Q: What does r2SCAN+rVV10 give for La2CoSi (R3m)?
A: The atomic volume is 27.0 Å³ per atom.

Q: What does band alignment in G0W0 (on r2SCAN's bands) give for the (0001) surface of InAlTeO6 (P312) (remark: about 0.7 eV less on a face of like energy)?
A: The G₀W₀ ionisation potential (IP) is 9.63 eV and the EA (G0W0, most stable surface) is 4.96 eV.

Q: What does DFT (r2SCAN) give for Cu3Se2 (No. 230) (spin polarization neglected)?
A: The E_f is -0.04 eV/atom.
In the lab, Cu3Se2 (P-421m) shows a formation enthalpy of -94.6 kJ/mol, or -0.1961 eV/atom (powder, 298.15 K, EMF).

Q: What does DFT (r2SCAN) give for Ag5Pb3Zn8In(AsO4)12 (No. 5)?
A: The B0 is 100 GPa.

Task: estimate the Slack's formula on r2SCAN+rVV10's elastic constants result for CsCuTiSeS2 (C2221).
Answer: phonon thermal conductivity at room temperature (Slack model) 1.2 W/(m K)

Q: What does DFT (r2SCAN) give for Sc7ThN8 (No. 225)?
A: The specific surface energy of the easiest face in its most favourable termination is 0.82 J m-2 and the WF of the most easily formed facet in its most stable termination is 1.52 eV.

Task: estimate the r2SCAN+rVV10 result for GeP2S6 (No. 146).
Answer: atomic volume 21.2 Å³ per atom

Task: estimate the DFT (r2SCAN) result for Nb13VAlB30 (No. 187).
Answer: B0 282 GPa